Calculated properties

SiO2 in Pna21 (-0.8% uniaxial strain along [001]) was studied in BKS (force field) (remark: doubtful: it relaxed to a cell whose proportions differ from the given one's by over 8%; without LO-TO splitting), where its highest Γ-point phonon frequency equals 1271 cm-1. Measurements on unstrained SiO2 (rutile (stishovite), P42/mnm) find a highest zone-centre phonon of 967 cm⁻¹ (Raman scattering).

Ge₂SeTe in P4/mmm (at 0.5 GPa) was studied in DFT (LDA) (remark: without LO-TO splitting), where its highest Γ-point phonon frequency equals 105 cm-1.

W₂MoN₃ in R32 (R32 order with 42% unlike pairs) was studied in DFT (LDA), where its mean atomic volume equals 9.9 Å³/atom.

Within DFT-PBEsol, YSc₂In₂N₅ in Immm (+2% biaxial strain in the (100) plane) is found to have a me* of 0.39 mₑ.

Sc₄GaN₅ in I4/mmm (on the lattice of Sc4InN5) was studied in DFT-PBE (remark: without LO-TO splitting), where its highest Γ-point phonon frequency equals 616 cm-1.

Sn3SiC4 in P-43m (+1% biaxial strain in the (001) plane, other dimensions held) was studied in DFT-PBEsol (remark: doubtful: the k-points may have missed a band edge, or a crossing of bands), where its me* equals 0.46 mₑ.

Within PET-OMat-S (machine-learned potential), SnGe₄Te₅ in I4/mmm is found to have a mean atomic volume of 28.4 Å³/atom.

Ga₂Al₃Sb₂As₃ in Cm was studied in DFT-PBEsol, where its hole eff. mass (directional harmonic avg.) equals 0.103 mₑ.

Within DFT-PBEsol, Hf₅Zr₅Pt₆ in Amm2 (+1% biaxial strain in the (001) plane) is found to have an electronic density of states near the Fermi level (within about 0.4 eV) of 0.971 states/eV per atom, a ΔE vs. the undeformed cell of 2.549 meV/atom and an average in-plane stress (tensile positive) of 2.248 GPa.

A sheet of TaTe₂ was studied in DFT-PBE, where its electronic density of states near the Fermi level (within about 0.2 eV) equals 0.715 states/eV per atom and its average in-plane Young's modulus of the sheet equals 51.66 N/m.

PbGe3 in P3m1 (on the lattice of SnGe3) was studied in DFT (r2SCAN), where its calculated band gap equals 0.00 eV.

C40 TaSi₂ was studied in PET-OMat-S (machine-learned potential) (remark: without LO-TO splitting), where its highest Γ-point phonon frequency equals 398 cm-1.